First-principles data

According to LDA, Zn₃InAlO₆ [R3m] ((0001) in-plane biaxial strain of -3%, no out-of-plane cell relaxation) has a calculated energy gap of 1.36 eV.

According to PBEsol, MgGeNBi [P3m1] has a formation energy from the elements of -0.05 eV/atom.

At the Tersoff (force field) level, GeSi₁₃ [R3m] ((0001) in-plane biaxial strain of +3.6%, no out-of-plane cell relaxation) shows an energy relative to the unstrained structure of 36.01 meV per atom and a ⟨σ_∥⟩ (tension positive) of 7.354 GPa.

According to PBEsol, HfMoCo₂Si₂ [Pmc2₁] (remark: doubtful: it includes the strain energy of another functional's geometry) has a formation energy from the elements of -0.76 eV/atom.

According to PBEsol, InMnO₃ [P6₃/mmc] (spin-paired calculation) has a lattice parameter a of 3.201 Å, a c-axis length of 12.34 Å, a volumetric mass density of 6.605 g/cm^3 and a ⟨d_NN⟩ of 1.958 Å.

According to MACE-MPA-0 (machine-learned potential), ordered Hf₀.₅Zr₀.₅As₂ [Pmn2₁] ((100) in-plane biaxial strain of -3%) has an energy relative to the unstrained structure of 23.56 meV per atom and a ⟨σ_∥⟩ (tension positive) of -6.883 GPa.

At the CHGNet 0.3.0+D3(BJ) (machine-learned potential) level, As₂Se₃ [C2/m] (+1% axial strain in the [001] direction) (remark: doubtful: it relaxed to a cell whose proportions differ from the given one's by over 8%) shows a mean atomic volume of 22.8 A^3/atom. As measured, unstrained As2Se3 (C2/m) has a volume of 23.13 Å³/atom (diffraction).

According to SevenNet-0 (machine-learned potential), MgZnNF [P6̄m2] has a bulk modulus of 114 GPa.

At the MACE-MPA-0 (machine-learned potential) level, In₃PAsSb [Cm] ((001) in-plane biaxial strain of -3.6%) shows an energy relative to the unstrained structure of 17.14 meV per atom and a ⟨σ_∥⟩ (tension positive) of -2.536 GPa.

At the PBE level, Cr₂FeRuN [P4/mmm] shows a near-Fermi-level density of states (DOS, window half-width ≈ 0.2 eV) of 1.192 states/eV per atom.

At the r2SCAN level, InAl2N3 [Cmc21] (-0.75% uniaxial strain along [001]) shows a longest In bond length in the first coordination shell of 2.154 Å and a mean transverse strain ε_trans of 0.163 %.

At the GFN1-xTB (tight binding) level, ordered Ge₀.₂₅Si₀.₇₅ [Fmm2] ((100) in-plane biaxial strain of -2%) shows an energy relative to the unstrained structure of 7.873 meV per atom and a ⟨σ_∥⟩ (tension positive) of -2.628 GPa.

At the HSE06@PBE level, K₂NaBiF₆ [P4/mmm] (at a pressure of 1.5 GPa) shows a calculated energy gap of 4.44 eV.

According to r2SCAN, vacancy-ordered double perovskite Rb2TiCl6 [Fm-3m] has a formation energy from the elements of -2.11 eV/atom. Experiment gives it a formation enthalpy of -1778 kJ/mol, or -2.048 eV/atom (powder, 298.15 K, National Bureau of Standards evaluation of solution calorimetry and decomposition pressures).

According to HSE06, pyrochlore AgTaO3 [Fd-3m] (+1.2% biaxial strain in the (110) plane) has a calculated minimum direct energy gap of 3.090 eV.

According to revTPSS, alpha-TiO [C2/m] (remark: doubtful) has a near-Fermi-level density of states (DOS, window half-width ≈ 0.2 eV) of 0.282 states/eV per atom.

At the SCAN level, ordered Zr₀.₅Ti₀.₅PdSi₂ [Pm] ((100) in-plane biaxial strain of +2%, no out-of-plane cell relaxation) shows a near-Fermi-level density of states (DOS, window half-width ≈ 0.2 eV) of 0.277 states/eV per atom.

At the LDA level, TaZr₅C₄Si₂ [P3̄m1] (constrained to the TaTi₅C₄Si₂ lattice) shows a ⟨d_NN⟩ of 2.215 Å and an average distance from the Zr site to its first coordination shell of 2.157 Å.

According to PBE, PbGe2C [P-6m2] has a near-Fermi-level density of states (DOS, window half-width ≈ 0.2 eV) of 0.141 states/eV per atom.

According to PBEsol, PtSn₄ [Ccce] has a mean atomic volume of 23.3 A^3/atom. Experimentally, it has a volume of 23.39 Å³/atom (diffraction).

According to r2SCAN, SnGeSi6 [R3m] has a softest optical mode frequency at q = 0 (negative if unstable) of 96.36 cm-1.

At the PBEsol+D3(BJ) level, GaAlO₃ [R3̄c] (remark: doubtful: it includes the strain energy of another functional's geometry) shows a formation energy from the elements of -2.41 eV/atom.

At the PBE level, ordered In₀.₇₅Ga₀.₂₅P [Cm] ((001) in-plane biaxial strain of -1.5%) shows a conduction-band effective mass of 0.07 m_0.

At the PBE+U level, RbCrTi₃O₈ [Cm] shows a formation energy from the elements of -3.13 eV/atom.